Computed values

Q: What does DFT-PBEsol give for CrWMo2O12 (Imm2)?
A: The calculated band gap is 0.4 eV.

Q: What does DFT-PBEsol give for CoIn₃ (P6₃/mmc, No. 194)?
A: The C44 is 3.91 GPa and the isotropic Poisson ratio (VRH) is 0.448.

Q: What does DFT-PBEsol give for ZrSiO₄ (Cmmm, No. 65) (at 12 GPa)?
A: The longest Si–X distance (X = first-shell neighbor) is 1.860 Å and the relative change in volume ΔV/V0 is -4.336 %.

Q: What does DFT-r2SCAN give for LaNiLi (P6̄2m, No. 189) (-1.2% uniaxial strain along [0001])?
A: The mean density of states in a window of roughly ±0.2 eV centred on EF is 0.587 states/eV per atom.

Q: What does rev-vdW-DF2 give for Sn₂TeS (P4/mmm, No. 123) (on the lattice of Pb2TeS)?
A: The Hill shear modulus is 23.66 GPa, the Young's modulus (Voigt–Reuss–Hill average) is 56.97 GPa, the C11 is 63.17 GPa, the C12 is 28.95 GPa, the C13 is 5.16 GPa and the C33 is 83.64 GPa.

Task: estimate the DFT-PBE result for In3Ga2AlN6 (Cm).
Answer: conduction-band effective mass 0.11 m_e

Q: What does Stillinger-Weber (force field) give for HgZnS₂ (P3m1, No. 156) (+3% uniaxial strain along [11-20], other dimensions held)?
A: The energy difference ΔE with respect to the unstrained lattice is 7.950 meV/atom and the axial stress under uniaxial loading (tensile positive) is 3.745 GPa.

Q: What does AM05 give for GeSb₂Se₄ (I4̄m2, No. 119)?
A: The V/N is 26 A^3/atom.

Task: estimate the DFT-PBEsol result for MgBiSbSe₄ (C2/m, No. 12) (+2% uniaxial strain along [100]) (remark: doubtful: the differences between the cells may be largely numerical noise or rounding).
Answer: hole effective mass (harmonic mean over directions) 0.974 m_e

Task: estimate the DFT (LDA) result for BiPS₄ (I4̄, No. 82) (on the lattice of InPS4).
Answer: minimum optical phonon frequency ω_min at the Γ point (imaginary modes negative) 23.64 1/cm

Q: What does PBE+D3 give for GaAlAsSb (Pmm2, No. 25) (-2.25% uniaxial strain along [100], other dimensions held)?
A: The calculated Eg^dir is 0.340 eV.

Measurements on unstrained Al2O3 (sapphire, R-3c) find a band gap of 8.86 eV (perpendicular orientation).
Q: What does DFT (LDA) give for alpha-Al₂O₃ (-3.6% biaxial strain in the (0001) plane, other dimensions held)?
A: The calculated band gap is 7.3 eV.

Task: estimate the WC result for HfTiO₄ (P4̄m2, No. 115).
Answer: calculated Eg^dir 2.374 eV

Q: What does DFT-PBEsol give for Pt2Si (I4/mmm) (-1% biaxial strain in the (001) plane)?
A: The minimum optical phonon frequency ω_min at the Γ point (imaginary modes negative) is 131.7 1/cm.

When NiAl (Pm-3m) is measured, the volume is 11.96 Å³/atom (diffraction).
Q: What does DFT-PBE give for NiAl (Amm2, No. 38) (started as Pm)?
A: The V/N is 12 A^3/atom.

Experimentally, Zn2P2O7 (α, C2/c) at ambient pressure has a density of 4.13 g/cm³ (single crystal, X-ray density, X-ray diffraction).
Task: estimate the DFT-PBE result for beta-Zn₂P₂O₇ (at 3 GPa).
Answer: a 6.596 Å, b 8.326 Å, lattice parameter c 4.528 Å, ρ 4.205 g/cc, average nearest-neighbor distance 1.628 Å and mean P-site bond distance (CN = 4) 1.546 Å

Experimentally, BaTiO3 (R3m) has a volume of 12.84 Å³/atom (diffraction).
Task: estimate the SevenNet-0 (machine-learned potential) result for rhombohedral BaTiO₃.
Answer: V/N 14 A^3/atom

Q: What does DFT-PBEsol give for GaAl₄Sb₅ (Imm2, No. 44) (+1% uniaxial strain along [010])?
A: The V/N is 29 A^3/atom.

Task: estimate the rigid-ion Morse (force field) result for SnGeSi2O8 (Cmm2) (-3% biaxial strain in the (001) plane, other dimensions held).
Answer: energy difference ΔE with respect to the unstrained lattice 35.40 meV/atom and average in-plane normal stress (+ tensile, − compressive) -21.76 GPa

Task: estimate the rev-vdW-DF2 result for SrCuGaP₂ (I4̄m2, No. 119).
Answer: V/N 19 A^3/atom

Q: What does MS2 give for NiAs-type TiTe?
A: The mean density of states in a window of roughly ±0.2 eV centred on EF is 0.566 states/eV per atom and the Fermi-surface average of vF is 2.595 10⁵ m/s.

Task: estimate the Buckingham (force field) result for TiO₂ (Fd3̄m, No. 227) (+2.4% biaxial strain in the (001) plane, other dimensions held).
Answer: energy difference ΔE with respect to the unstrained lattice 14.19 meV/atom and average in-plane normal stress (+ tensile, − compressive) 3.542 GPa

Task: estimate the DFT-PBE result for Hf₃ZrTiN₅ (Imm2, No. 44).
Answer: ΔEf -1.7 eV atom⁻¹

Task: estimate the DFT (LDA) result for a 2D sheet of PbO (+1% biaxial strain in its plane).
Answer: conduction-band effective mass 0.38 m_e